Simulation summary

## Cd<sub>2</sub>SnS<sub>4</sub> [I-4]
HSE06+D3 results
magnetic moment per atom: 0.00 μB/atom

## CsSc<sub>6</sub>Te<sub>8</sub> [P-3]
DFT (r2SCAN) results
volume per atom: 30.6 A^3/atom

## Mg<sub>2</sub>VF<sub>6</sub> [P4<sub>2</sub>/mnm]
r2SCAN+U results
compression modulus: 105 GPa

## HgPb<sub>3</sub> [Pm-3m]
DFT (r2SCAN) results
theoretical energy gap: 0.00 eV

## barium orthotitanate [Fmm2]
DFT (r2SCAN) results
volume per atom: 15.4 A^3/atom
experimental value: Ba2TiO4 (P21/c): volume = 17.65 Å³/atom (diffraction)

## Ag<sub>2</sub>CdSnTe<sub>2</sub>Se<sub>2</sub> [Fmm2]
r2SCANh results
volume per atom: 30.8 A^3/atom

## Ba<sub>2</sub>AgAsSe [P6<sub>3</sub>/mmc], (10-12) facet
r2SCAN+rVV10 results
surface energy per unit area: 0.81 J/m²

## Ca<sub>2</sub>TaN<sub>3</sub> [C2/c]
DFT (r2SCAN) results
volumetric mass density: 5.32 g cm⁻³
formation energy ΔE<sub>cp</sub> relative to the most competing phases: 81 meV/atom
cohesive energy: 5.81 eV per atom